With DFT (PBEsol), we obtain for ordered W₀.₅Mo₀.₅Al₅ in P312 an electronic DOS in a window of about ±0.4 eV centered on the Fermi energy of 0.186 states/eV per atom.
Calculations on the tellurium-I(0001) surface (17.9 Å thick) with DFT (PBEsol) (remark: doubtful: it includes the strain energy of another functional's geometry) yield a surface energy σ of 0.5 J/m^2.
With DFT (PBE), we obtain for the FePt₂Ni(110) surface in P4/mmm (7.7 Å thick) an electronic DOS in a window of about ±0.2 eV centered on the Fermi energy of 1.319 states/eV per atom, a spin polarization P close to the Fermi level of -50.26 % and a maximum local spin moment of 3.171 Bohr magnetons.
With PBE+D3, we obtain for a neutral Si-on-Ge antisite (6-fold site) in GeSi2N4 in R3m (28-atom cell, from the pure elements) (remark: doubtful: it includes the strain energy of another functional's geometry) a defect formation enthalpy ΔHf of -3.1 eV.
With DFT (PBEsol), we obtain for the C54 titanium disilicide(010) surface (4.1 Å thick) an electronic DOS in a window of about ±0.2 eV centered on the Fermi energy of 0.739 states/eV per atom.
With BLYP, we obtain for a neutral titanium-site vacancy (V_Ti) in ordered Zr₀.₅Ti₀.₅N in R3̄m (relative to the pure elements, supercell of 28 atoms) (remark: doubtful: it includes the strain energy of another functional's geometry) a defect formation enthalpy ΔHf of 2.2 eV.
Calculations on tin replacing aluminum (Sn_Al) in LaYAl₂O₆ in R32 (1 out of 8) with DFT (PBEsol) (remark: doubtful) yield a ΔE_sub of 6.8 eV.
Calculations on ordered InSe₀.₇₅S₀.₂₅ in Cm with MACE-MPA-0+D3(BJ) (machine-learned potential) yield a wavenumber of the lowest-lying optical phonon at the Brillouin zone centre (negative if imaginary) of 18.92 cm⁻¹.
Calculations on La2CoNi7Zn2 in P-6m2 with DFT (PBEsol) yield an electronic DOS in a window of about ±0.4 eV centered on the Fermi energy of 0.884 states/eV per atom, a spin polarization P close to the Fermi level of -30.44 %, a maximum local spin moment of 1.141 Bohr magnetons and a mixing energy relative to LaNi₄Zn and LaCo₄Zn in the P6̄m2 structure of 13.34 meV/atom.
With HSE06@PBE, we obtain for a 2D sheet of indium(II) telluride in R3m (3 layers thick) a calculated bandgap energy of 1.1 eV. In the lab, InTe (P63/mmc) shows a band gap of 2.1 eV (film, 1 layer, scanning tunnelling spectroscopy).
With vdW-DF-cx, we obtain for a slab cut parallel to the (112̄0) plane of aluminium nitride (approximately 8 Å thick) a valence band maximum below the vacuum level of 5.7 eV.
Calculations on pyrite-type platinum dibismuthide in Pa3̄ with optB86b-vdW yield an electronic DOS in a window of about ±0.4 eV centered on the Fermi energy of 0.360 states/eV per atom.
Calculations on antimony replacing sulfur (Sb_S) in magnesium thioindate in I4₁/amd (1 out of 16) with PBE+D3(BJ) (remark: doubtful) yield a total magnetic moment per cell of 0.222 Bohr magnetons and a maximum local spin moment of 0.100 Bohr magnetons.
With DFT (PBE), we obtain for zinc replacing cobalt (Zn_Co) in B20 cobalt monogermanide in P2₁3 (1 out of 16) an a-axis length of 4.666 Å, an average bond length at the dopant site (13 nearest neighbors) of 2.698 Å and a ΔV/V (per-atom volumes) of 1.782 %.
Calculations on a slab cut parallel to the (0001) plane of FeCo₂ (≈12-Å-thick layer, film plane {111} in the underlying cubic frame) with DFT (LDA) yield a vacuum work function of 5.3 eV.
Calculations on the B2 PdAl(110) surface in Pm3̄m (6.5 Å thick) with DFT (PBE) yield a mean nearest-neighbour distance of 2.621 Å, a vertical distance between the film's topmost and bottommost nuclei of 4.426 Å and a minimum nearest-neighbour distance of 2.574 Å.
Calculations on NaLiTi₄O₈ in F4̄3m with SevenNet-l3i5 (machine-learned potential) yield an atomic volume of 11 A^3/atom.
With DFT (PBEsol), we obtain for V₂TaNbO₈ in C222 a calculated bandgap energy of 0.0 eV.
With BLYP, we obtain for Li₂NbBiO₆ in R3̄ a calculated direct band gap of 1.644 eV.
Calculations on the δ′-dititanium nitride(110) surface in I4₁/amd (4.4 Å thick) with DFT (PBEsol) yield a mean nearest-neighbour distance of 1.953 Å, a vertical distance between the film's topmost and bottommost nuclei of 2.827 Å and a minimum nearest-neighbour distance of 1.916 Å.
With DFT (PBEsol), we obtain for a neutral hafnium-site vacancy (V_Hf) (site 2 of 2) in ordered Hf₀.₇₅Zr₀.₂₅O₂ in Pmm2 (cell size N_atoms = 24) (remark: doubtful) a total magnetic moment per cell of 1.969 Bohr magnetons.
Calculations on a neutral thallium-on-selenium antisite (Tl_Se) in thallium bismuth diselenide in R3̄m ((0001) biaxial strain ε = +1.2% (indexed on the ordered crystal's axes), 28 atoms per cell) with DFT (PBEsol) yield an average outward breathing displacement of the defect's nearest neighbours of 0.066 Å and a largest displacement magnitude among host-lattice atoms of 0.133 Å.
With DFT (PBEsol), we obtain for the (100) surface of γ-TiCu in P4/nmm (7.7 Å film) a calculated bandgap energy of 0.0 eV.
Calculations on Pt substituting for Os in LuOs3B2 in P6/mmm (1 in 18) with DFT (r2SCAN) yield an electronic DOS in a window of about ±0.4 eV centered on the Fermi energy of 0.515 states/eV per atom.